Computed values

Ta3Ni (Pm-3n), on the lattice of Ta3Pd by SevenNet-0 (machine-learned potential) → longitudinal speed of sound in a polycrystal 3.709 km/s, transverse speed of sound in a polycrystal 1.492 km/s, elastic Debye temperature 193.4 K
Y2Pt3PdAl2 (No. 156), -1.5% uniaxial strain along [0001] by DFT (PBEsol) → density of states within about 0.2 eV of the Fermi level 0.532 states/eV per atom, energy relative to the unstrained cell 1.760 meV/atom, uniaxial stress, positive in tension -2.145 GPa
Ta5CoSi2 (P-4m2) by hybrid DFT (HSE06) → elastic constant C33 463.2 GPa, elastic constant C44 33.37 GPa, Poisson's ratio (Hill average) 0.342, longitudinal speed of sound in a polycrystal 4.811 km/s, transverse speed of sound in a polycrystal 2.358 km/s, elastic Debye temperature 315.4 K
MgCdMn4S2Se4 (P1) by DFT (r2SCAN) (remark: not the ground state) → volume 25 Å³/atom
In2ZrCl6 (No. 164) by SCAN+rVV10 → electron effective mass 0.91 m_e
rock-salt columbium carbide (No. 225), +0.8% biaxial strain in the (110) plane by DFT (r2SCAN) → volume 11 Å³/atom [experimental value: unstrained NbC (Fm-3m): volume = 11.16 Å³/atom (diffraction)]
ordered Sn0.375Si0.625 (No. 25), on the lattice of Ge3Si5 by DFT (PBEsol) → density of states within about 0.2 eV of the Fermi level 0.101 states/eV per atom
BaRu2Ga5 (No. 71) by SevenNet-l3i5 (machine-learned potential) (remark: doubtful: it relaxed to a cell whose proportions differ from the given one's by over 8%; without LO-TO splitting) → highest zone-center phonon 264 cm-1